Simulation summary

| Formula | Space group | Case | Method | Remark | Highest zone-center phonon [cm-1] | lab value |
|---|---|---|---|---|---|---|
| Pt4ScY3 | P4/mmm, no. 123 | - | PET-OMat-S (machine-learned potential) | without LO-TO splitting | 242 | - |
| In4Te3 | R-3m | - | PET-OMAD-S (machine-learned potential) | without LO-TO splitting | 125 | - |
| Ti3Os | Immm | - | r2SCAN | without LO-TO splitting | 285 | - |
| trigonal Se | P3121 | +1.5% uniaxial strain along [1-100] | r²SCAN+D3(BJ) | doubtful: it relaxed to a cell whose proportions differ from the given one's by over 8%; without LO-TO splitting | 236 | unstrained Se (trigonal, P3121): highest zone-centre phonon = 233 cm⁻¹ (vibrational spectroscopy) |